NaAgBaFeV$_{2}$O$_{8}$ [P3m1, #156] by PBEsol → ΔH$_{f}$ -2.1 eV/atom
TiNi$_{2}$Si$_{3}$ [I4/mmm, #139] by PET-OMat-S (machine-learned potential) → ΔH$_{f}$ -0.5 eV/atom
AgLiIn$_{2}$Te$_{4}$ [P1, #1] by PET-OMat-S+D3(BJ) (machine-learned potential) → ΔH$_{f}$ -0.4 eV/atom
ordered CaAl$_{1.5}$Ga$_{0.5}$Se$_{4}$ [Pm, #6] by r2SCAN → ΔH$_{f}$ -1.3 eV/atom
ordered Nb$_{2}$MoSi$_{1.5}$Ge$_{0.5}$ [Imma, #74] by PBEsol → ΔH$_{f}$ -0.5 eV/atom
GdY3Ga4O12 [Pm] by SevenNet-0 (machine-learned potential) → ΔH$_{f}$ -2.7 eV/atom
W$_{2}$AuSe$_{4}$ [Fd-3m, #227] by r2SCAN+rVV10 → ΔH$_{f}$ 0.1 eV/atom
Nb$_{3}$SnS$_{6}$ [P6$_{3}$22, #182] by BEEF-vdW → ΔH$_{f}$ -1.1 eV/atom
W$_{3}$Cr$_{3}$C$_{2}$N$_{4}$ [P3m1, #156] by TPSS (remark: doubtful: it includes the strain energy of another functional's geometry) → ΔH$_{f}$ 0.0 eV/atom
C$_{10}$H$_{8}$Br$_{2}$Cl$_{2}$N$_{2}$Pt [P-1, #2] by rev-vdW-DF2 (remark: doubtful: it includes the strain energy of another functional's geometry) → ΔH$_{f}$ -0.1 eV/atom
HfTi$_{2}$Ta$_{2}$N$_{5}$ [R-3m, #166] by r2SCAN → ΔH$_{f}$ -1.6 eV/atom
SrCuSe2 [P4/mmm] by MS-B86bl → ΔH$_{f}$ -1.0 eV/atom
NaCuMnSe2 [Cm] by SOGGA11 (remark: doubtful: it includes the strain energy of another functional's geometry) → ΔH$_{f}$ -0.6 eV/atom
TiS$_{2}$ [C2/m, #12] by rev-vdW-DF2 → ΔH$_{f}$ -1.5 eV/atom [measured: TiS2 (P-3m1): formation enthalpy = -407 kJ/mol (powder, thermochemical tables of Kubaschewski et al.)]
CsGaTe$_{2}$ [Ama2, #40] by LDA (remark: doubtful: it includes the strain energy of another functional's geometry) → ΔH$_{f}$ -0.6 eV/atom
La$_{5}$ScP$_{6}$ [C2/m, #12] by r2SCAN → ΔH$_{f}$ -1.8 eV/atom
BaSn$_{2}$Te$_{3}$ [P-3m1, #164], P3m1 order with 17% unlike pairs by r2SCAN → ΔH$_{f}$ -0.8 eV/atom
ordered Sr$_{0.5}$Ca$_{1.5}$Ge$_{3}$ [Pm, #6] by HSE06 → ΔH$_{f}$ -0.3 eV/atom
Sc$_{5}$Fe$_{4}$Cu [P4/mmm, #123] by HSE06 (remark: doubtful: the cell isn't fully relaxed) → ΔH$_{f}$ -0.1 eV/atom
NbW$_{2}$S$_{4}$Se$_{2}$ [P-3m1, #164] by r2SCAN+rVV10 → ΔH$_{f}$ -0.7 eV/atom
TiTaCo3Ag [R3m] by r2SCAN → ΔH$_{f}$ 0.1 eV/atom
NpCo$_{2}$ [Fd-3m, #227] by LDA → ΔH$_{f}$ 0.0 eV/atom
Ta$_{4}$MoTe$_{10}$ [R3m, #160] by rev-vdW-DF2 (remark: doubtful: it includes the strain energy of another functional's geometry) → ΔH$_{f}$ -0.3 eV/atom
TaVNi$_{4}$ [Pmmn, #59] by r2SCAN → ΔH$_{f}$ -0.2 eV/atom
Ti2MnCdC [P4/mmm] by PBEsol → ΔH$_{f}$ -0.3 eV/atom
K2Au2HfTe4 [C222] by r2SCAN → ΔH$_{f}$ -0.8 eV/atom
Ir$_{4}$In$_{3}$Sn$_{3}$ [P2/m, #10] by r2SCAN → ΔH$_{f}$ -0.2 eV/atom
Co4RhVS8 [R3m] by HSE06 (remark: doubtful: it includes the strain energy of another functional's geometry) → ΔH$_{f}$ -0.4 eV/atom
ordered In$_{1.25}$Ga$_{0.25}$Al$_{0.5}$NAs [Pm, #6] by PBEsol → ΔH$_{f}$ -0.1 eV/atom
ordered TiS$_{0.5}$Se$_{1.5}$ [Pmm2, #25] by MACE-MPA-0 (machine-learned potential) (remark: doubtful: it includes the strain energy of another functional's geometry) → ΔH$_{f}$ -1.0 eV/atom
Ba4Sr3MgSn4 [Pm] by PBEsol → ΔH$_{f}$ -0.6 eV/atom
Sc$_{6}$Pd$_{2}$Ga$_{3}$Sn [I4mm, #107] by PBEsol → ΔH$_{f}$ -0.7 eV/atom